Formula; Space group; System; Theory; Remark; Result; experimental value
AlAs2Ga3Sb2; P3m1; at 4 GPa; r²SCAN; -; "lattice constant a 4.088 Å; lattice constant c 13.52 Å; density 5.343 g/cm³; mean distance to the nearest neighbour 2.482 Å; mean distance from the Sb site to its 4 nearest neighbours 2.566 Å"; -
NaBeP; P-6m2; -; r²SCAN; -; "lattice constant a 3.665 Å; lattice constant c 4.461 Å; density 2.015 g/cm³; mean distance to the nearest neighbour 2.435 Å"; -
K2CdSnS4; I-42m; -; r²SCAN; -; "lattice constant a 7.802 Å; lattice constant c 6.762 Å; density 3.530 g/cm³; mean distance to the nearest neighbour 2.660 Å; shortest distance from Cd to its first shell of neighbours 2.596 Å; longest distance from Cd to its first shell of neighbours 2.596 Å"; K2CdSnS4 (monoclinic): density = 3.209 g/cm³ (X-ray density)
AgF6Fr2Ga; Fm-3m; -; r²SCAN; -; "lattice constant a 8.902 Å; density 6.946 g/cm³; mean distance to the nearest neighbour 2.227 Å; mean distance from Fr to its 12 nearest neighbours 3.162 Å"; -
PbSiC; Imm2; -; r²SCAN; doubtful: the k-mesh, or the interpolation on it, may be too coarse; "lattice constant a 3.424 Å; lattice constant c 16.95 Å"; -
HfNiP; P-6m2; +1.2% biaxial strain in the (0001) plane; r²SCAN; -; "lattice constant a 3.767 Å; lattice constant c 3.545 Å; density 10.22 g/cm³; mean distance to the nearest neighbour 2.385 Å; shortest distance from P to its first shell of neighbours 2.175 Å; longest distance from P to its first shell of neighbours 2.175 Å"; -
OSb2Sr4; I4mm; +2% uniaxial strain along [001]; PBEsol; -; "lattice constant a 4.898 Å; lattice constant c 17.54 Å; density 4.814 g/cm³; mean distance to the nearest neighbour 2.851 Å; shortest distance from O to its first shell of neighbours 2.462 Å; longest distance from O to its first shell of neighbours 2.592 Å"; -
eta-AuSn4; Ccce; +3% uniaxial strain along [100]; r²SCAN; -; "lattice constant a 6.684 Å; lattice constant b 11.81 Å; lattice constant c 6.517 Å; density 8.675 g/cm³; mean distance to the nearest neighbour 2.895 Å; shortest distance from Au to its first shell of neighbours 2.895 Å"; "AuSn4 (Ccce): a = 6.516 Å (298 K, Bond X-ray diffractometry, on the paper's own axes); unstrained AuSn4 (η, PtSn4 type, Aea2): density = 9.2 g/cm³"
Cs4SiGeS6; Cm; at 8 GPa; HSE06; -; "lattice constant a 12.24 Å; lattice constant b 6.611 Å; lattice constant c 9.016 Å; density 4.340 g/cm³; mean distance to the nearest neighbour 2.468 Å; shortest distance from Ge to its first shell of neighbours 2.126 Å"; -
Cd4S2SeTe; R3m; +0.75% uniaxial strain along [1-100]; r²SCAN; -; "lattice constant a 4.338 Å; lattice constant c 42.33 Å; density 5.231 g/cm³; mean distance to the nearest neighbour 2.606 Å; shortest distance from Cd to its first shell of neighbours 2.535 Å; longest distance from Cd to its first shell of neighbours 2.825 Å"; -
Hg3I2Sb2; P-1; -; r²SCAN+D3(BJ); -; "lattice constant a 4.348 Å; lattice constant b 6.874 Å; lattice constant c 8.966 Å; density 7.311 g/cm³; mean distance to the nearest neighbour 2.780 Å"; -
C4HfMoSi2; P3m1; -; r²SCAN; -; "lattice constant a 3.224 Å; lattice constant c 10.96 Å; density 6.371 g/cm³; mean distance to the nearest neighbour 1.942 Å; shortest distance from Si to its first shell of neighbours 1.843 Å; longest distance from Si to its first shell of neighbours 1.958 Å"; -
LaLuO6Y2; Pm; +0.5% uniaxial strain along [100]; r²SCAN; -; "lattice constant a 5.898 Å; lattice constant b 3.666 Å; lattice constant c 6.514 Å; density 6.929 g/cm³; mean distance to the nearest neighbour 2.260 Å; shortest distance from Y to its first shell of neighbours 2.173 Å"; -
VFeF6; R-3; -2% biaxial strain in the (0001) plane; PBEsol; -; "lattice constant a 5.239 Å; lattice constant c 13.38 Å; density 3.459 g/cm³; mean distance to the nearest neighbour 1.884 Å; shortest distance from F to its first shell of neighbours 1.871 Å; longest distance from F to its first shell of neighbours 1.970 Å"; -
NbCrN; P4/nmm; +1% uniaxial strain along [001]; r²SCAN; -; "lattice constant a 3.004 Å; lattice constant c 7.431 Å; density 7.871 g/cm³; mean distance to the nearest neighbour 2.084 Å; shortest distance from Cr to its first shell of neighbours 2.053 Å; longest distance from Cr to its first shell of neighbours 2.053 Å"; unstrained NbCrN (P4/nmm): a = 3.029, c = 7.36 Å (powder X-ray diffraction)
AlAsInP; P3m1; -; r²SCAN; -; "lattice constant a 4.080 Å; lattice constant c 13.46 Å; density 4.238 g/cm³; mean distance to the nearest neighbour 2.459 Å"; -